First-principles data

- orthorhombic Y2Ir3GaSi4 in No. 21, point defect Pb_Si (site 3 of 3), 1-in-12 replacement: DFT-r2SCAN cell parameter a 5.876 Å, unit-cell parameter b 5.902 Å, c-axis length 10.05 Å, mean dopant–neighbour distance over the 5 closest atoms 2.764 Å, volumetric strain based on volume per atom 3.529 %
- beta-H2CoO2, 2D sheet, 4L: r2SCAN+rVV10 D(E) averaged from about 0.2 eV below to about 0.2 eV above EF 1.009 states/eV per atom, DOS spin polarization near EF -100 %, maximum spin magnetic moment on a single atom 2.707 μB
- triclinic Sr3NiAg in No. 2, neutral point defect V_Ni, 30-atom supercell: vdW-DF2 D(E) averaged from about 0.4 eV below to about 0.4 eV above EF 0.856 states/eV per atom
- Bi4S5Se in C2/m, (010) surface, 6.1 Å film: DFT (LDA) VBM depth below vacuum 5.5 eV
- (100)-oriented tetragonal ScZr2Zn5 surface in No. 139, d_slab = 8.9 Å: HISS D(E) averaged from about 0.2 eV below to about 0.2 eV above EF 0.539 states/eV per atom
- tetragonal Ca3Pt4Ga4 in No. 121, point defect Hg_Ga, 1-in-12 replacement: r2SCAN+SOC D(E) averaged from about 0.4 eV below to about 0.4 eV above EF 0.347 states/eV per atom
- YCuSe2 in P3m1, neutral H interstitial, 36-atom cell: DD-RSH-CAM (remark: doubtful) theoretical widest band gap in the vicinity of the Fermi level 1.604 eV, theoretical ε(lowest unoccupied) − ε(highest occupied) 1.604 eV
- triclinic GaAlAs2 in No. 1, neutral point defect Ga_i, 24-atom supercell, referenced to the pure elements: SCAN (remark: doubtful: it includes the strain energy of another functional's geometry) defect formation energy 3.1 eV
- Mg6AgAl in Fmmm: DFT-r2SCAN D(E) averaged from about 0.4 eV below to about 0.4 eV above EF 0.379 states/eV per atom
- AgNi2GaF8 in Cmmm, neutral Ag-on-Ni antisite, 24-atom cell: DFT-r2SCAN (remark: doubtful: the moment doesn't fit the electron count, so bands are partly filled on this k-mesh) theoretical widest band gap in the vicinity of the Fermi level 1.879 eV, theoretical ε(lowest unoccupied) − ε(highest occupied) 0.000 eV
- (100)-oriented orthorhombic CsRb2MgBr5 surface in No. 71, d_slab = 10.5 Å: DFT-HSE06 electron affinity 1.6 eV
- monoclinic dilithium peroxide in No. 12: DFT-PBEsol compression modulus 71 GPa [expt.: LiO (P63/mmc): bulk modulus = 94.77 GPa (powder, synchrotron XRD in a diamond anvil cell to 57 GPa)]
- rhombohedral Zr5S8 in No. 166, neutral point defect V_S (4-fold site), 26-atom cell, Zr-rich growth conditions: DFT-r2SCAN defect formation energy 1.0 eV
- K2AuCoO4 in Amm2: DFT-HSE06 V/N 19 Å³ per atom
- CdSn4Te5 in I4/mmm: PET-OMat-S (machine-learned potential) compression modulus 40 GPa
- cubic WCrMn4 in No. 216: DFT-PBEsol cell parameter a 6.505 Å
- (100)-oriented tetragonal GaAl4As3Sb2 surface in No. 119, d_slab = 6.2 Å: DFT-PBEsol (remark: doubtful) work function Φ 4.8 eV
- monoclinic Pb4Sn4Se2Te3S3 in No. 12: DFT-r2SCAN average distance d_avg from Te to the 6 nearest atoms 3.162 Å, average distance d_avg from S to the 6 nearest atoms 3.049 Å
- tetragonal tantalum monoarsenide in No. 109, point defect Sb_Ta, 1-in-18 replacement: r2SCAN+D3(BJ)-ATM+SOC (remark: doubtful: it includes the strain energy of another functional's geometry) substitution energy 4.6 eV
- hexagonal Ni7Ge4 in No. 187, neutral point defect V_Ge (10-fold site), 33-atom cell, Ni-rich growth conditions: DFT-r2SCAN defect formation energy 0.6 eV
- rhombohedral GeBi2Se4 in No. 166, neutral point defect Se_Bi, biaxial ε∥ = +0.8%, (0001) plane in the ordered lattice's basis, cell size 28 atoms, μi at pure-element values: BLYP (remark: doubtful: it includes the strain energy of another functional's geometry) defect formation energy -0.8 eV
- (11-20)-oriented CuPt-ordered In2PAs surface, d_slab = 6.3 Å: DFT-r2SCAN γ_surf 0.7 J m⁻²
- (11-20)-oriented trigonal LaCu2P2 surface in No. 164, d_slab = 7.9 Å: r2SCAN+rVV10 D(E) averaged from about 0.2 eV below to about 0.2 eV above EF 0.507 states/eV per atom
- (100)-oriented tetragonal Nb2WSi2 surface in No. 127, d_slab = 9.8 Å: MS-PBEl D(E) averaged from about 0.2 eV below to about 0.2 eV above EF 0.517 states/eV per atom
- Ta4W3Mo in Pmmm, Pb substituting for Ta (next to 4 Mo and 4 W), 1 in 16: r2SCAN+SOC substitution energy 2.5 eV
- tetragonal Zr3TiN4 in No. 139, point defect P_N (next to 1 Ti and 5 Zr), 1-in-16 replacement: DFT-r2SCAN substitution energy 3.6 eV
- cubic Cr2CoGe in No. 216: PBEsol+DMFT long-time d-shell moment in the paramagnet (maximum over sites) 1.054 μB, max. instantaneous d moment 2.166 μB, quasiparticle mass enhancement 1/Z 1.871
- Li2Ba2ZrS5 in C2/m, (010) surface, 6.0 Å film: r2SCAN+rVV10 VBM depth below vacuum 4.6 eV
- tetragonal TiVMo6 in No. 123, point defect Nb_V, 1-in-4 replacement: DFT-r2SCAN cell parameter a 4.436 Å, c-axis length 6.277 Å, mean dopant–neighbour distance over the 8 closest atoms 2.734 Å, volumetric strain based on volume per atom 0.972 %
- monoclinic Mg3Cd4S6Se in No. 8, point defect Cl_S (site 2 of 6), 1-in-12 replacement: SevenNet-0+D3(BJ) (machine-learned potential) substitution energy -0.5 eV
- orthorhombic Ag2CdSiS4 in No. 31: DFT-HSE06 cell parameter a 7.694 Å, unit-cell parameter b 7.081 Å, c-axis length 6.612 Å [expt.: a = 7.957 Å (single crystal, 294 K, single-crystal X-ray diffraction, on the paper's own axes)]
- (010)-oriented orthorhombic Nb2TiVO8 surface in No. 44, d_slab = 10.0 Å: DFT-r2SCAN (remark: doubtful: a label or description may not fit the structure that was computed) D(E) averaged from about 0.2 eV below to about 0.2 eV above EF 0.165 states/eV per atom, DOS spin polarization near EF 82.76 %, maximum spin magnetic moment on a single atom 1.899 μB